## LiYPCl (R3m), biaxially strained by +2.25% in the (0001) plane
r2SCAN+rVV10 results
cell volume per atom: 23 A^3/atom

## Cs2FI (R-3m)
revPBE+D3(BJ) results
cell volume per atom: 41 A^3/atom

## WMoSSe3 (P3m1), -1% biaxial strain in the (0001) plane
GFN1-xTB (tight binding) results
cell volume per atom: 18 A^3/atom

## Ca2AuAs (Fm-3m), biaxially strained by +3% in the (110) plane
GGA-PBEsol results
cell volume per atom: 24 A^3/atom

## ordered Ga0.5Al0.5N (Pmn2_1)
LDA results
cell volume per atom: 11 A^3/atom

## MgCdZn3Se5 (R3m)
GGA-PBEsol results
cell volume per atom: 24 A^3/atom

## Al2B2SbP3 (Fmm2)
GGA-PBEsol results
cell volume per atom: 17 A^3/atom

## InAlN2 (P-6m2)
r²SCAN results
cell volume per atom: 13 A^3/atom

## WMoIrAg (Pmm2)
GGA-PBE results
cell volume per atom: 16 A^3/atom

## ordered Hf0.375Ti0.625N (P2/m), biaxially strained by +1% in the (001) plane
PET-OMat-S (machine-learned potential) results
cell volume per atom: 11 A^3/atom

## SnSi3Ge4 (Amm2)
GGA-PBE results
cell volume per atom: 24 A^3/atom

## ordered HgSe0.4Te0.6 (C2), biaxially strained by +3% in the (001) plane
GGA-PBE results
cell volume per atom: 35 A^3/atom

## Ag2ZnSnS4 (Pmn21)
SevenNet-0 (machine-learned potential) results
cell volume per atom: 24 A^3/atom

## ordered In0.5Ga0.5Sb (P3m1)
LAK results
cell volume per atom: 34 A^3/atom

## Al3NAs2 (P3m1)
r²SCAN results
cell volume per atom: 18 A^3/atom

## TiSi2N4 (Cc)
GFN1-xTB (tight binding) results
cell volume per atom: 10 A^3/atom

## SiO2 (P6222), +1% biaxial strain in the (10-10) plane
r²SCAN results
cell volume per atom: 14 A^3/atom
measured: unstrained SiO2 (P6222): volume = 13.23 Å³/atom (diffraction)

## ilmenite-type MgSnO3
GGA-PBEsol results
cell volume per atom: 11 A^3/atom

## ordered WSe0.5Te1.5 (Pm), ε_[010] = -1.5%, uniaxial
rev-vdW-DF2 results
cell volume per atom: 25 A^3/atom

## GaAlPSb (P3m1)
GGA-PBEsol results
cell volume per atom: 24 A^3/atom

## Hf2Ta5C7 (I4/mmm), +3% uniaxial strain along [110]
GGA-PBE results
cell volume per atom: 12 A^3/atom

## Hf4S5TeSe2 (Cm)
PET-OMat-S (machine-learned potential) results
cell volume per atom: 25 A^3/atom

## 3R-CaSi2, biaxially strained by +2.4% in the (0001) plane
r²SCAN results
cell volume per atom: 23 A^3/atom
measured: unstrained CaSi2 (P-3m1): volume = 22.25 Å³/atom (diffraction)

## NbN (P6_3mc)
SevenNet-0 (machine-learned potential) results
cell volume per atom: 13 A^3/atom
measured: NbN (Fm-3m): volume = 10.57 Å³/atom (diffraction)

## ordered Cd0.5Hg0.5Se (P3m1), biaxially strained by +1% in the (0001) plane
GGA-PBE results
cell volume per atom: 31 A^3/atom

## β-Ge3N4
revPBE results
cell volume per atom: 13 A^3/atom

## MoVSe4 (Cmmm)
SevenNet-l3i5 (machine-learned potential) results
remark: doubtful: it relaxed to a cell whose proportions differ from the given one's by over 8%
cell volume per atom: 22 A^3/atom

## ordered TiSi0.75Ge0.25 (P2/m), at 10 gigapascals
GGA-PBEsol results
cell volume per atom: 14 A^3/atom

## CsCd4As3 (P4/mmm)
GGA-PBEsol results
cell volume per atom: 27 A^3/atom
measured: volume = 27.29 Å³/atom (200 K, diffraction)

## spinel CoRh2O4, at 4 gigapascals
GGA-PBE results
cell volume per atom: 11 A^3/atom

## Ir2PtNiSi4 (Pm), biaxially strained by -3% in the (100) plane
GGA-PBEsol results
cell volume per atom: 13 A^3/atom

## Sn3N4 (I-43d)
PBE+D3(BJ) results
cell volume per atom: 15 A^3/atom